Calculated properties

BeHgZnTe₃ (Cm) by PBE+D3(BJ) → computed band gap 0.9 eV
VSeTe (P-3m1), sheet, 2 layers by PBE+D3(BJ) → computed band gap 0.0 eV
(112̄0) ordered Cd₀.₅Hg₀.₅S₀.₅Se₀.₅ surface (P3m1), 6.5 Å thick film by HSEsol → computed band gap 2.2 eV
Hf₃Si₃N₈ (Pm) by DFT-PBEsol → computed band gap 2.2 eV
MgZnCdO₃ (Cm) by DFT-PBE → computed band gap 1.0 eV
chalcopyrite silver selenogallate by HSE06@PBE → computed band gap 1.3 eV [measured: band gap = 1.83 eV]
BaCuGaP₂ (I4̄m2) by vdW-DF-cx → computed band gap 0.0 eV
TlInS2-III (P63/mmc), (11-20) surface, 5.7 Å film by DFT-PBEsol → computed band gap 1.0 eV [measured: bulk TlInS2 (C2/c): band gap = 2.2 eV (indirect)]
CaAsTe3 (R-3), sheet, 1 layer by HSE06@PBE → computed band gap 1.4 eV
ordered ScGa₀.₅Al₀.₅O₃ (R3) by PW91 → computed band gap 4.4 eV
(001) B1 magnesium monosulfide surface, 15.5 Å thick film by HSE06@PBE → computed band gap 3.9 eV
zinc monosulfide (Imm2) by DFT-r2SCAN → computed band gap 2.7 eV [measured: ZnS (β (cubic)): band gap = 3.6 eV (direct)]
zinc-blende GaAs (F-43m), (110) surface, 4.0 Å film by DFT-HSE06 → computed band gap 2.3 eV [measured: bulk GaAs (zincblende, F-43m): band gap = 1.4 eV]
VAg3 (Pm-3m), (111) surface, 7.2 Å film by DFT (LDA) → computed band gap 0.0 eV
ZrSn₂SeS₅, 2D sheet by HSE03 → computed band gap 1.4 eV
Yb₄SO₃ (Pm3̄m) by DFT-HSE06 (remark: 4f levels left out) → computed band gap 4.0 eV